Simulation summary

- filled skutterudite LaPt4Ge12, neutral Ge_Pt defect, 34-atom cell: HSE DOS within ~0.4 eV of EF 0.332 states/eV per atom
- simple cubic Po, (311) facet, 5.0 Å film: DFT-LDA DOS within ~0.2 eV of EF 0.783 states/eV per atom
- ordered Sn0.5Ge0.4Si0.1 (space group Cm), neutral Vac_Sn defect (site 2 of 5), 30-atom cell, from the pure elements: PET-OMAD-S (machine-learned potential) defect formation enthalpy ΔHf 1.31 eV
- La2Zn6Ge3 (space group P-62m): DFT-LDA calculated bandgap 0.00 eV
- D022 TaPd3 (space group I4/mmm), Re substituting for Pd (site 2 of 2), 6.67% Re: GGA-PBEsol DOS within ~0.4 eV of EF 0.568 states/eV per atom
- Hf2ZnC (space group R-3m), (11-20) facet, 9.7 Å film: r²SCAN calculated bandgap 0.00 eV
- trirutile WV2O6, (100) facet, 9.3 Å film: SOGGA DOS within ~0.2 eV of EF 0.517 states/eV per atom, spin polarization P close to the Fermi level 53.22 %, largest on-site spin moment 1.530 μ_B
- MnCN2 (space group R-3m), O_N defect, 1 in 16: HSE (remark: doubtful) M_tot per cell 0.000 μ_B, largest on-site spin moment 4.490 μ_B
- SrPtO3 (space group Cmcm), (110) surface, 6.1 Å film: HSE conduction band minimum below the vacuum level 3.88 eV
- BaCaMg (space group I4mm), Zn_Mg defect, 1 in 9: BEEF-vdW (remark: doubtful: it includes the strain energy of another functional's geometry) substitution energy E_sub -0.34 eV
- Sc4Ge2Sb (space group I-42d), Bi_Sb defect, 1 in 4: r²SCAN a-axis lattice constant 8.476 Å, lattice parameter c 8.321 Å, doped-site bond distance d_avg, averaged over the 8 nearest neighbours 3.012 Å, volumetric strain based on volume per atom 0.621 %
- YCu6Ge2 (space group P4/mmm), neutral H interstitial, 36-atom cell: HSE DOS within ~0.4 eV of EF 0.234 states/eV per atom
- ZrAgAl, thin (001)-oriented layer, about 11 Å thick (on the ordered crystal's own axes), with Au for the outermost Ag: r²SCAN vacuum work function 3.96 eV
- PbCdSn2Se4 (space group P-1), In substituting for Pb, 1 in 4: r²SCAN a-axis lattice constant 4.219 Å, length of lattice vector b 7.278 Å, lattice parameter c 7.375 Å, doped-site bond distance d_avg, averaged over the 6 nearest neighbours 2.978 Å, volumetric strain based on volume per atom -1.232 %
- V6Mo2Mn (space group C2/m), (010) facet, 8.5 Å film: WC DOS within ~0.2 eV of EF 1.083 states/eV per atom
- CsBrF6 (space group R-3m): HSE06+BSE Eb (lowest direct exciton) 2.955 eV, lowest optically allowed excitonic transition energy 3.247 eV
- MgPb2SnS4 (space group P-1), neutral Mg_i defect, 32-atom cell, from the pure elements: GGA-PBEsol (remark: doubtful) defect formation enthalpy ΔHf 1.06 eV
- Fe3Al (space group I4/mmm), (100) facet, 6.0 Å film: HISS (remark: doubtful: the run may have ended in a false, metastable or unconverged electronic or spin state) DOS within ~0.2 eV of EF 0.173 states/eV per atom, spin polarization P close to the Fermi level 31.83 %
- AgNCS (space group P21/m): rev-vdW-DF2 formation energy per atom 0.24 eV per atom; vs expt.: AgNCS (C2/c): formation enthalpy = 88 kJ/mol (298 K)
- CdGa4Sb4S (space group R3m), (11-20) facet, 8.6 Å film: HSE ionization potential (IP) 5.13 eV
- In6N5As (space group P31m): HSE calculated bandgap 0.36 eV
- In7GaAs6Sb2 (space group Pm), neutral Vac_In defect (site 2 of 7), 32-atom cell, from the pure elements: SOGGA (remark: doubtful: it includes the strain energy of another functional's geometry) defect formation enthalpy ΔHf 2.45 eV
- TaVW4Mo2 (space group P-4m2), Nb_Ta defect, 1 in 4: AM05 (remark: doubtful: it includes the strain energy of another functional's geometry) substitution energy E_sub 0.13 eV
- MnFe2Al (space group Fm-3m): r2SCAN+rVV10 (remark: not the ground state) DOS within ~0.4 eV of EF 0.958 states/eV per atom, spin polarization P close to the Fermi level -43.37 %, largest on-site spin moment 2.693 μ_B